First-principles data

According to DFT-r2SCAN, triclinic Zn$_{16}$AgSi$_{15}$O$_{48}$ (P1, no. 1) has a largest atom-resolved magnetic moment of 0.67 μB and a spontaneous magnetization of 0.04 T.
At the r2SCAN+U level, monoclinic Ti$_4$Cr$_2$Ba$_2$O$_{13}$ (C2/m, no. 12) shows a largest atom-resolved magnetic moment of 2.35 μB, a spontaneous magnetization of 0.00 T and an energy change from FM to the most stable non-FM ordering of -6 meV per magnetic atom.
According to r2SCAN+U+rVV10, tetragonal VMg$_4$O$_5$ (I4/m, no. 87) has a largest atom-resolved magnetic moment of 2.19 μB, a spontaneous magnetization of 0.00 T and an energy change from FM to the most stable non-FM ordering of -42 meV per magnetic atom.
At the DFT-r2SCAN level, TiNbIr2 (P4/mmm) (remark: the magnetic order is undecided) shows a largest atom-resolved magnetic moment of 0.24 μB, a spontaneous magnetization of 0.00 T, a Fermi-level spin polarization magnitude of 0.00 % and an energy change from FM to the most stable non-FM ordering of -2 meV per magnetic atom.
According to DFT-r2SCAN, Zr3TiN4 (Pm-3m) (remark: the magnetic order is undecided) has a largest atom-resolved magnetic moment of 0.28 μB, a spontaneous magnetization of 0.00 T, a Fermi-level spin polarization magnitude of 0.00 % and an energy change from FM to the most stable non-FM ordering of -3 meV per magnetic atom.
At the DFT-HSE06 level, Y2CrSbO7 (Imma) (remark: the magnetic order is undecided) shows a largest atom-resolved magnetic moment of 2.49 μB, a spontaneous magnetization of 0.27 T and an energy change from FM to the most stable non-FM ordering of 0.0 meV per magnetic atom. When Y2CrSbO7 (pyrochlore, Cr/Sb disordered, Fd-3m) is measured, the saturation moment per atom is 0.2355 μB (powder, in a saturating field, SQUID magnetometry).
According to DFT-r2SCAN, tetragonal Sn$_3$Be$_8$NbSi$_4$As$_{16}$ (I$\bar{4}$, no. 82) (remark: the magnetic order is undecided) has a largest atom-resolved magnetic moment of 0.61 μB, a spontaneous magnetization of 0.02 T and an energy change from FM to the most stable non-FM ordering of -2 meV per magnetic atom.
According to DFT-r2SCAN, URhGa₅ (P4/mmm) has a largest atom-resolved magnetic moment of 2.21 μB, a spontaneous magnetization of 0.00 T, a Fermi-level spin polarization magnitude of 0.00 % and an energy change from FM to the most stable non-FM ordering of -95 meV per magnetic atom.
At the DFT-r2SCAN level, cubic Co$_4$MgTb (F$\bar{4}$3m, no. 216) (remark: 4f moments left out) shows a largest atom-resolved magnetic moment of 1.72 μB, a spontaneous magnetization of 0.75 T, a Fermi-level spin polarization magnitude of 65 % and an energy change from FM to the most stable non-FM ordering of 58 meV per magnetic atom. Experiment gives Co4MgTb (F-43m) a net moment of 0.467 μB/atom (nearly saturated at 9 T, at 10 K, by magnetometry, on a polycrystal).
At the r2SCAN+rVV10 level, monoclinic SnMn$_{15}$Ca$_8$Sb$_{16}$ (Cm, no. 8) shows a largest atom-resolved magnetic moment of 4.29 μB, a spontaneous magnetization of 0.06 T and an energy change from FM to the most stable non-FM ordering of -223 meV per magnetic atom.
According to DFT-r2SCAN, Sc3CoSb2 (Pnma) has a largest atom-resolved magnetic moment of 0.72 μB, a spontaneous magnetization of 0.00 T, a Fermi-level spin polarization magnitude of 0.00 % and an energy change from FM to the most stable non-FM ordering of -6 meV per magnetic atom.
At the DFT-r2SCAN level, orthorhombic IrMgO$_4$ (Cmmm, no. 65) shows a largest atom-resolved magnetic moment of 0.36 μB, a spontaneous magnetization of 0.18 T, a Fermi-level spin polarization magnitude of 100 % and an energy change from FM to the most stable non-FM ordering of 14 meV per magnetic atom.
At the r2SCAN+U level, triclinic MoNi$_{12}$Ca$_7$O$_{32}$ (P1, no. 1) (remark: the magnetic order is undecided) shows a largest atom-resolved magnetic moment of 0.96 μB, a spontaneous magnetization of 0.08 T and an energy change from FM to the most stable non-FM ordering of 0.0 meV per magnetic atom.
At the r2SCAN+rVV10 level, tetragonal In$_3$ZnEu (I4mm, no. 107) (remark: the magnetic order is undecided) shows a largest atom-resolved magnetic moment of 6.92 μB, a spontaneous magnetization of 0.00 T, a Fermi-level spin polarization magnitude of 0.00 % and an energy change from FM to the most stable non-FM ordering of -2 meV per magnetic atom.
According to r2SCAN+U, orthorhombic Mo$_{12}$RhIn$_{11}$O$_{48}$ (Cmmm, no. 65) (remark: the magnetic order is undecided) has a largest atom-resolved magnetic moment of 0.57 μB, a spontaneous magnetization of 0.00 T and an energy change from FM to the most stable non-FM ordering of 0.0 meV per magnetic atom.
At the DFT-r2SCAN level, rhombohedral Nb$_{15}$TiBa$_{24}$O$_{64}$ (R3m, no. 160) (remark: the magnetic order is undecided) shows a largest atom-resolved magnetic moment of 0.32 μB, a spontaneous magnetization of 0.01 T and a Fermi-level spin polarization magnitude of 99 %.
At the DFT-r2SCAN level, Mg6FeO8 (Fm-3m) shows a largest atom-resolved magnetic moment of 3.18 μB, a spontaneous magnetization of 0.32 T and an energy change from FM to the most stable non-FM ordering of 8 meV per magnetic atom.
According to DFT-PBEsol, monoclinic In$_2$Co$_3$O$_8$ (C2/m, no. 12) has a largest atom-resolved magnetic moment of 0.33 μB, a spontaneous magnetization of 0.09 T, a Fermi-level spin polarization magnitude of 93 % and an energy change from FM to the most stable non-FM ordering of 4 meV per magnetic atom.
At the DFT-r2SCAN level, triclinic PdGd$_4$O$_7$ (P$\bar{1}$, no. 2) (remark: the magnetic order is undecided) shows a largest atom-resolved magnetic moment of 6.86 μB, a spontaneous magnetization of 0.49 T and an energy change from FM to the most stable non-FM ordering of -3 meV per magnetic atom.
According to r2SCAN+U, triclinic V$_2$CuO$_6$ (P$\bar{1}$, no. 2) (remark: the magnetic order is undecided) has a largest atom-resolved magnetic moment of 0.65 μB, a spontaneous magnetization of 0.00 T and an energy change from FM to the most stable non-FM ordering of 0.0 meV per magnetic atom. Measurements on it find an ordered moment of 0.72 μB (for Cu, assuming one of two possible magnetic structures, extrapolated to 0 K, by neutron diffraction, on a powder).
According to r2SCAN+rVV10, Gd2Os (Pnma) (remark: the magnetic order is undecided) has a largest atom-resolved magnetic moment of 7.13 μB, a spontaneous magnetization of 2.37 T, a Fermi-level spin polarization magnitude of 32 % and an energy change from FM to the most stable non-FM ordering of 4 meV per magnetic atom.
At the r2SCAN+U level, K2MoF5 (C2/c) shows a largest atom-resolved magnetic moment of 1.73 μB, a spontaneous magnetization of 0.00 T and an energy change from FM to the most stable non-FM ordering of -2 meV per magnetic atom.
According to DFT-r2SCAN, orthorhombic In$_5$Co$_2$Zr$_2$Hf$_2$ (Pbam, no. 55) has a largest atom-resolved magnetic moment of 1.28 μB, a spontaneous magnetization of 0.00 T, a Fermi-level spin polarization magnitude of 0.00 % and an energy change from FM to the most stable non-FM ordering of -49 meV per magnetic atom.
At the r2SCAN+U level, orthorhombic Cu$_4$SrF$_{12}$ (Immm, no. 71) shows a largest atom-resolved magnetic moment of 1.00 μB, a spontaneous magnetization of 0.00 T, a Fermi-level spin polarization magnitude of 0.00 % and an energy change from FM to the most stable non-FM ordering of -102 meV per magnetic atom.
According to r2SCAN+U, MgV3O6 (P1) has a largest atom-resolved magnetic moment of 1.47 μB, a spontaneous magnetization of 0.52 T and an energy change from FM to the most stable non-FM ordering of 2 meV per magnetic atom.
According to DFT-r2SCAN, rhombohedral Ce$_2$NBr (R$\bar{3}$m, no. 166) has a largest atom-resolved magnetic moment of 0.91 μB, a spontaneous magnetization of 0.00 T, a Fermi-level spin polarization magnitude of 0.00 % and an energy change from FM to the most stable non-FM ordering of -11 meV per magnetic atom.
At the DFT-r2SCAN level, orthorhombic Pd$_5$Mn (Cmmm, no. 65) (remark: the magnetic order is undecided) shows a largest atom-resolved magnetic moment of 4.18 μB, a spontaneous magnetization of 0.72 T, a Fermi-level spin polarization magnitude of 27 % and an energy change from FM to the most stable non-FM ordering of 3.3 meV per magnetic atom.
At the r2SCAN+U level, CuNiPdO4 (Imma) (remark: the magnetic order is undecided) shows a largest atom-resolved magnetic moment of 1.62 μB, a spontaneous magnetization of 0.00 T and an energy change from FM to the most stable non-FM ordering of -65 meV per magnetic atom.
According to DFT-r2SCAN, Sc2TaCo5B2 (P4/mbm) (remark: the magnetic order is undecided) has a largest atom-resolved magnetic moment of 0.87 μB, a spontaneous magnetization of 0.11 T, a Fermi-level spin polarization magnitude of 39 % and an energy change from FM to the most stable non-FM ordering of -1 meV per magnetic atom.
According to r2SCAN+rVV10, tetragonal UAs$_2$ (P4/nmm, no. 129) has a largest atom-resolved magnetic moment of 1.87 μB, a spontaneous magnetization of 0.00 T, a Fermi-level spin polarization magnitude of 0.00 % and an energy change from FM to the most stable non-FM ordering of -26 meV per magnetic atom. Measurements on it find an ordered moment of 1.61 μB (for U, give or take 0.11, by neutron diffraction).
At the DFT-r2SCAN level, tetragonal SnNiLi$_2$O$_4$ (I$\bar{4}$m2, no. 119) shows a largest atom-resolved magnetic moment of 1.60 μB, a spontaneous magnetization of 0.00 T and an energy change from FM to the most stable non-FM ordering of -110 meV per magnetic atom.
At the r2SCAN+rVV10 level, tetragonal MoSn$_7$Mg$_8$Cu$_{16}$Te$_{32}$ (I$\bar{4}$2m, no. 121) (remark: the magnetic order is undecided) shows a largest atom-resolved magnetic moment of 1.54 μB, a spontaneous magnetization of 0.01 T and an energy change from FM to the most stable non-FM ordering of 0.0 meV per magnetic atom.